{"compound": "Cd2SSe", "space_group": "Pm", "method": "BLYP", "formation energy [eV/atom]": -0.74}
{"compound": "HfSnSe4", "space_group": "I-4", "method": "MACE-MPA-0 (machine-learned potential)", "formation energy [eV/atom]": -0.64}
{"compound": "PbHgO2", "space_group": "Pmma", "method": "PBE+D3(BJ)", "formation energy [eV/atom]": -0.60}
{"compound": "TiMoRu₂", "space_group": "P4/mmm", "method": "DFT (PBE)", "remark": "doubtful: it includes the strain energy of another functional's geometry", "formation energy [eV/atom]": -0.25}
{"compound": "B₃AlN₃As", "space_group": "P3m1", "method": "DFT (PBEsol)", "formation energy [eV/atom]": -0.81}
{"compound": "HfNb₃O₈", "space_group": "Cm", "method": "revPBE", "remark": "doubtful: it includes the strain energy of another functional's geometry", "formation energy [eV/atom]": -2.69}
{"compound": "Cs₂Cd₂Br₃F₃", "space_group": "R3̄m", "method": "SevenNet-0 (machine-learned potential)", "formation energy [eV/atom]": -1.82}
{"compound": "Ga₃NP₂", "space_group": "P3m1", "method": "PET-MAD-S 1.6 (machine-learned potential)", "formation energy [eV/atom]": -0.34}
{"compound": "Ta₂Si₄C₅Ge", "space_group": "P3m1", "method": "PET-MAD-S 1.6 (machine-learned potential)", "remark": "doubtful: it includes the strain energy of another functional's geometry", "formation energy [eV/atom]": -0.07}
{"compound": "NbSiC₂", "space_group": "P3m1", "method": "RPBE", "remark": "doubtful: it includes the strain energy of another functional's geometry", "formation energy [eV/atom]": 0.06}
{"compound": "WVS₂Se₂", "space_group": "P3m1", "method": "DFT-LDA", "remark": "doubtful: it includes the strain energy of another functional's geometry", "formation energy [eV/atom]": -0.86}
{"compound": "In₂Al₂P₃As", "space_group": "Amm2", "method": "DFT (PBEsol)", "formation energy [eV/atom]": -0.35}
{"compound": "TaO₂", "space_group": "P6₃/mmc", "method": "PBE+D3(BJ)", "formation energy [eV/atom]": -2.28}
{"compound": "SrMgTi₂O₆", "space_group": "Fm3̄m", "method": "MACE-MPA-0 (machine-learned potential)", "formation energy [eV/atom]": -2.97}
{"compound": "Na₄V₂O₇", "space_group": "C2/m", "method": "PBE+U", "formation energy [eV/atom]": -2.30, "expt.": "Na4V2O7 (phase not stated): formation enthalpy = -2934.7 kJ/mol (298 K)"}
{"compound": "Cd2PbGeAs4", "space_group": "I-4", "method": "DFT-LDA", "remark": "doubtful: it includes the strain energy of another functional's geometry", "formation energy [eV/atom]": 0.02}
{"compound": "Cs₂AgYBr₆", "space_group": "P4/mmm", "method": "PET-OMat-S (machine-learned potential)", "formation energy [eV/atom]": -1.69}
{"compound": "ZnNSe3", "space_group": "C2/m", "method": "vdW-DF-cx", "remark": "doubtful: it includes the strain energy of another functional's geometry", "formation energy [eV/atom]": 0.24}
{"compound": "CoPt3AgCd3", "space_group": "P4mm", "method": "PET-OMat-S (machine-learned potential)", "formation energy [eV/atom]": 0.00}
{"compound": "MoReS₂Se₂", "space_group": "Pm", "method": "DFT-LDA", "remark": "doubtful: it includes the strain energy of another functional's geometry", "formation energy [eV/atom]": -0.65}
{"compound": "Hf₄TaC₅", "space_group": "R3̄m", "method": "DFT (PBEsol)", "formation energy [eV/atom]": -0.98}
{"compound": "layered LiCoO₂", "method": "DFT (PBE)", "formation energy [eV/atom]": -1.50, "expt.": "formation enthalpy = -1.761 eV/atom (powder, 300 K)"}
{"compound": "NbWS₃Se", "space_group": "P3m1", "method": "rev-vdW-DF2", "remark": "doubtful: it includes the strain energy of another functional's geometry", "formation energy [eV/atom]": -0.99}
{"compound": "AuAg", "space_group": "R-3m", "method": "MS2", "formation energy [eV/atom]": -0.05, "expt.": "Ag0.5Au0.5 (alloy, Fm-3m): formation enthalpy = -0.95 kcal/mol (solid solution)"}